First-principles data

Task: estimate the PBE result for B2 ScPt (Pm-3m, cubic).
Answer: second-order elastic constant C44 53.45 GPa, polycrystalline Poisson's ratio ν (Hill average) 0.362, aggregate compressional wave velocity VP 4.195 km s⁻¹, shear sound speed (polycrystalline) 1.953 km s⁻¹ and Debye temperature from elastic constants 249.7 K
Measurements on it find a Debye temperature of 227 K (CsCl type, calorimetric, extrapolated to 0 K).

Q: What does SevenNet-l3i5 (machine-learned potential) give for Mg6BSi2 (P-62m, hexagonal)?
A: The second-order elastic constant C44 is 27.20 GPa, the polycrystalline Poisson's ratio ν (Hill average) is 0.311, the aggregate compressional wave velocity VP is 6.640 km s⁻¹, the shear sound speed (polycrystalline) is 3.476 km s⁻¹ and the Debye temperature from elastic constants is 441.9 K.

Task: estimate the MACE-MPA-0 (machine-learned potential) result for TiAgAl (P3m1) (on the lattice of TiCuAl).
Answer: second-order elastic constant C44 54.09 GPa, polycrystalline Poisson's ratio ν (Hill average) 0.411, aggregate compressional wave velocity VP 5.609 km s⁻¹, shear sound speed (polycrystalline) 2.178 km s⁻¹ and Debye temperature from elastic constants 297.7 K

Task: estimate the PBEsol result for Ge3Si (P-6m2, hexagonal).
Answer: second-order elastic constant C44 42.58 GPa

Q: What does RPBE give for fcc copper?
A: The second-order elastic constant C44 is 71.94 GPa, the polycrystalline Poisson's ratio ν (Hill average) is 0.332, the aggregate compressional wave velocity VP is 4.671 km s⁻¹, the shear sound speed (polycrystalline) is 2.341 km s⁻¹ and the Debye temperature from elastic constants is 337.4 K.
Measurements on it find a C44 of 75 GPa (cubic, single crystal, 298 K), a Poisson's ratio of 0.35 (fcc), a longitudinal speed of sound of 4.7 km/s (polycrystal, 293 K), a transverse speed of sound of 2325 m/s, or 2.325 km/s (fcc) and a Debye temperature of 343 K (low-temperature value).

Q: What does MACE-MPA-0 (machine-learned potential) give for NaAgLu2O4 (I-4m2, tetragonal)?
A: The second-order elastic constant C44 is 50.60 GPa.

Task: estimate the PBEsol result for rock-salt titanium nitride (Fm-3m, cubic).
Answer: second-order elastic constant C44 169.6 GPa, polycrystalline Poisson's ratio ν (Hill average) 0.229, aggregate compressional wave velocity VP 10.18 km s⁻¹, shear sound speed (polycrystalline) 6.034 km s⁻¹ and Debye temperature from elastic constants 945.1 K
Measurements on TiN (Fm-3m) find a C44 of 163 GPa (cubic), a Poisson's ratio of 0.19 (polycrystal, 298 K), a longitudinal speed of sound of 9.4 km/s (Brillouin scattering), a transverse speed of sound of 5.72 km/s (Brillouin scattering) and a Debye temperature of 636 K (B1, calorimetric, computed per mole of metal atoms only, low-temperature specific heat).

Q: What does PBEsol+SOC give for alpha-magnesium antimonide (with the lattice vectors of Mg3Bi2)?
A: The second-order elastic constant C44 is 9.16 GPa, the polycrystalline Poisson's ratio ν (Hill average) is 0.357, the aggregate compressional wave velocity VP is 3.473 km s⁻¹, the shear sound speed (polycrystalline) is 1.639 km s⁻¹ and the Debye temperature from elastic constants is 181.5 K.
When unstrained Mg3Sb2 (P-3m1) is measured, the longitudinal speed of sound is 3.794 km/s (polycrystal, resonant ultrasound spectroscopy), the transverse speed of sound is 1.984 km/s (polycrystal, resonant ultrasound spectroscopy) and the Debye temperature is 241 K (single crystal, calorimetric, T^3 term of low-temperature heat capacity).

Q: What does PET-OMat-S (machine-learned potential) give for MnFeC2O6 (R-3, rhombohedral)?
A: The second-order elastic constant C44 is 37.95 GPa, the polycrystalline Poisson's ratio ν (Hill average) is 0.296, the aggregate compressional wave velocity VP is 6.697 km s⁻¹, the shear sound speed (polycrystalline) is 3.604 km s⁻¹ and the Debye temperature from elastic constants is 547.4 K.

Q: What does EAM (force field) give for Ni3Pd (P-6m2, hexagonal)?
A: The second-order elastic constant C44 is 42.23 GPa, the polycrystalline Poisson's ratio ν (Hill average) is 0.327, the aggregate compressional wave velocity VP is 4.710 km s⁻¹, the shear sound speed (polycrystalline) is 2.386 km s⁻¹ and the Debye temperature from elastic constants is 346.5 K.

Task: estimate the PBEsol result for InAlSe3 (P6_3/mmc, hexagonal).
Answer: second-order elastic constant C44 31.46 GPa

Task: estimate the PET-OMat-S (machine-learned potential) result for CrMoN2 (P-3m1, trigonal).
Answer: second-order elastic constant C44 246.3 GPa

Task: estimate the PBEsol result for LiAg2Al (Fm-3m, cubic) (with the lattice vectors of LiAg2In).
Answer: second-order elastic constant C44 41.72 GPa, polycrystalline Poisson's ratio ν (Hill average) 0.260, aggregate compressional wave velocity VP 3.540 km s⁻¹, shear sound speed (polycrystalline) 2.015 km s⁻¹ and Debye temperature from elastic constants 258.3 K

Q: What does r²SCAN give for CsCl-type YAg?
A: The second-order elastic constant C44 is 34.13 GPa, the polycrystalline Poisson's ratio ν (Hill average) is 0.326, the aggregate compressional wave velocity VP is 4.000 km s⁻¹, the shear sound speed (polycrystalline) is 2.034 km s⁻¹ and the Debye temperature from elastic constants is 235.9 K.
As measured, it has a C44 of 37.2 GPa (300 K, experiment quoted from Morris et al. 2004).

Q: What does PBEsol give for PdCd3 (Pm-3m)?
A: The second-order elastic constant C44 is 49.34 GPa, the polycrystalline Poisson's ratio ν (Hill average) is 0.365, the aggregate compressional wave velocity VP is 3.791 km s⁻¹, the shear sound speed (polycrystalline) is 1.750 km s⁻¹ and the Debye temperature from elastic constants is 223.6 K.

Q: What does PBE give for wurtzite indium nitride (P6_3mc, hexagonal) (remark: doubtful)?
A: The second-order elastic constant C44 is 45.68 GPa, the polycrystalline Poisson's ratio ν (Hill average) is 0.314, the estimated Vickers hardness (empirical correlation) is 7.794 GPa, the aggregate compressional wave velocity VP is 5.350 km s⁻¹, the shear sound speed (polycrystalline) is 2.784 km s⁻¹ and the Debye temperature from elastic constants is 367.6 K.
Measurements on InN (P63mc) find a Vickers hardness of 11.2 GPa and a Debye temperature of 660 K (298 K). Measurements on InN (P63mc) find a C44 of 55 GPa (film, grazing-incidence inelastic x-ray scattering).